α-germanium nitride, substitutional C on the N site (C(N)) (site 4 of 4), 1 in 16 by DFT (PBE) (remark: doubtful) -> theoretical width of the largest electronic gap close to EF 1.001 eV
D023 zirconium trialuminide [I4/mmm] by AM05 (remark: doubtful) -> N(E) within ~0.4 eV of EF 0.257 states/eV per atom
Sn4S3Se5 [P1], substitutional Cl on the S site (Cl(S)) (site 3 of 3), 1 in 6 by PBE+D3(BJ) -> unit cell dimension a 3.809 Å, mean distance between the dopant and its 3 nearest neighbours 2.788 Å
germanium diselenide (GeSe2) [Fdd2], (100) surface, 9.8 Å film by DFT (PBE) -> average nearest-neighbor distance ⟨dNN⟩ 2.372 Å, extent of the slab's atomic coordinates along the surface normal 8.565 Å, minimum nearest-neighbour distance 2.290 Å
CsRbPdBrCl5 [Imm2] by PET-OMAD-S+D3(BJ) (machine-learned potential) -> Hill shear modulus 10.24 GPa, Hill-averaged Young's modulus 25.66 GPa, highest zone-center phonon frequency of the computed cell 339.7 cm⁻¹, ΔE_mix vs. F-43m CsRbPdCl6 and F-43m CsRbPdBr6 2.356 meV atom⁻¹, Poisson's ratio (Voigt–Reuss–Hill average) 0.253, polycrystalline P-wave velocity 2.747 km/s
CuInGe2O6 [R3] by DFT-LDA (remark: doubtful: it includes the strain energy of another functional's geometry) -> formation energy -1.7 eV/atom
lanthanum yttrium oxide (LaYO3) [P3m1], (11-20) surface, 3.8 Å film by SevenNet-0 (machine-learned potential) -> surface energy per unit area 0.9 J/m^2
orthorhombic platinum silicide, substitutional Pd on the Pt site (Pd(Pt)), under -2% of biaxial strain in the (001) plane, 25% Pd by LDA (VWN) -> N(E) within ~0.4 eV of EF 0.259 states/eV per atom
hafnium titanate (HfTiO4) [P2/c] by DFT (PBEsol) -> formation energy -3.3 eV/atom [experimental value: HfTiO4 (orthorhombic alpha-PbO2 type, disordered, Pbcn): formation enthalpy -2034 kJ/mol (powder, 298 K, oxide-melt solution calorimetry with tabulated oxide enthalpies)]
tungsten molybdenum oxide (W3MoO12) [P4mm], substitutional N on the O site (N(O)) (site 5 of 6), 4.17% N by DFT (PBEsol) (remark: doubtful: the moment doesn't fit the electron count, so bands are partly filled on this k-mesh) -> total magnetic moment per cell 0.777 μ_B, maximum atom-resolved spin moment 0.083 μ_B
GaNO4(100) surface [I-4], 9.1 Å film by SevenNet-0 (machine-learned potential) -> surface energy per unit area -0.7 J/m^2
pyrite-type copper disulfide, substitutional Mn on the Cu site (Mn(Cu)), 1 in 8 by DFT-LDA -> N(E) within ~0.4 eV of EF 0.537 states/eV per atom, spin polarisation in the vicinity of the Fermi level -10.52 %, total magnetic moment per cell 1.938 μ_B, maximum atom-resolved spin moment 1.799 μ_B